DFT results

LDA gives NbTaAsP (Cm, #8) ((010) biaxial strain, ε = -1.5%) a density of states within about 0.2 eV of the Fermi level of 0.157 states/eV per atom. PBEsol gives Pd3FeB4 (Pm, #6) a volume of 9.6 Å³ per atom. r2SCAN gives AuLi2Ge (F-43m, #216) (under 1.5 GPa) a density of states within about 0.2 eV of the Fermi level of 0.244 states/eV per atom and a mean Fermi velocity of 10.17 10⁵ m/s. As measured, AlCuO2 (R-3m) has a bulk modulus of 200 GPa (high-pressure X-ray diffraction). MACE-MPA-0 (machine-learned potential) predicts that 2H-AlCuO2 (P6_3/mmc, #194) has a bulk modulus of 168 GPa. HSE06 predicts that GaIn5As6 (Cm, #8) ((001) biaxial strain, ε = +1.2%) (remark: doubtful: the step to a band edge, which was taken from another method's bands, may not hold here) has a computed smallest direct gap of 0.224 eV. PET-OMAD-S (machine-learned potential) predicts that Ta5HfC6 (P-3m1, #164) has a formation energy of -0.76 eV per atom. r2SCAN predicts that cubic perovskite BaMoO3 (Pm-3m) (at 6 GPa) has a density of states within about 0.2 eV of the Fermi level of 0.363 states/eV per atom. rev-vdW-DF2 predicts that ZnGeS2 (P4/nmm) (at 2 GPa) has a density of states within about 0.2 eV of the Fermi level of 0.234 states/eV per atom. PBEsol gives In2Al2P3Bi (Pm, #6) a volume of 25.4 Å³ per atom. PBEsol predicts that LaRh3 (R-3m) (+1% uniaxial strain along [11-20]) has a density of states within about 0.4 eV of the Fermi level of 0.944 states/eV per atom, an energy relative to the unstrained cell of 0.035 meV/atom and a uniaxial stress, positive in tension of 0.956 GPa. PBE gives ordered CdS0.75Se0.25 (Cm, #8) ((001) biaxial strain, ε = -4.5%) a longest distance from S to its first shell of neighbours of 2.572 Å and a strain normal to the (001) plane of 5.015 %. PBE gives Na3BrI2 (P-3m1, #164) a formation energy of -1.47 eV per atom. PBEsol gives BTiN2Cl (I-4m2, #119) (remark: without LO-TO splitting) a highest zone-center phonon frequency of 1549 cm⁻¹. As measured, MgTa2O6 (P42/mnm) at ambient pressure has a band gap of 4.28 eV (absorption edge in optical transmission). GLLB-SC predicts that MgTa2O6 (P42/mnm) (at 8 GPa) has a computed smallest direct gap of 5.483 eV. MACE-MPA-0 (machine-learned potential) predicts that TaSiC2 (P6_3mc, #186) has a bulk modulus of 165 GPa. PBE+D3 gives Li3OCl (Pm-3m) (remark: without LO-TO splitting) a highest zone-center phonon frequency of 593 cm⁻¹. AM05 gives BiTlCs2F6 (Fm-3m, #225) a hole mass (harmonic mean over directions) of 0.401 m_e. SevenNet-0 (machine-learned potential) predicts that ordered Si0.625Ge0.375 (P-43m, #215) (under uniaxial strain of -0.75% in the [110] direction) has a volume of 21.4 Å³ per atom. PBEsol predicts that a freestanding sheet of BiAsTa2O4S4 (with the lattice vectors of BiPTa2O4S4) has a hole mass (harmonic mean over directions) of 0.331 m_e. PET-OMAD-S (machine-learned potential) predicts that GaSc3Si (Pm-3m, #221) has a formation energy of -0.19 eV per atom. PW91 predicts that MgPbSSe (R3m, #160) (under 4 GPa) has a computed band gap of 1.65 eV. PBE gives MnCrO4 (Cmmm, #65) a density of states within about 0.2 eV of the Fermi level of 0.305 states/eV per atom, a spin polarisation near the Fermi level of -77.54 % and a largest spin moment on one atom of 2.487 μB. PET-MAD-S 1.6+D3(BJ) (machine-learned potential) predicts that TiBr4 (C2/c) (+1.2% biaxial strain in the (001) plane) has an energy relative to the unstrained cell of 0.573 meV/atom and a mean in-plane stress, positive in tension of 0.244 GPa. PBEsol gives a freestanding sheet of BaBrI a mean distance to the nearest neighbour of 3.283 Å, a height between the outermost atoms of 3.292 Å, a lattice constant a of 4.977 Å and a mean distance from the Ba site to its 6 nearest neighbours of 3.316 Å.